FeB-type zirconium monosilicide by PET-OMAD-S (machine-learned potential) -> V/N 17.3 Å³ per atom [measured: volume 17.41 Å³/atom (diffraction)]
Ag2TaNbO6 (space group R3, #146) by CHGNet 0.3.0 (machine-learned potential) -> V/N 12.7 Å³ per atom
GaAlN2 (space group P3m1, #156) by PET-MAD-S 1.6 (machine-learned potential) -> V/N 10.9 Å³ per atom
B2 LiHg, -1.5% uniaxial strain parallel to [110] by rVV10 -> V/N 19.0 Å³ per atom [measured: unstrained LiHg (Pm-3m): volume 17.76 Å³/atom (diffraction)]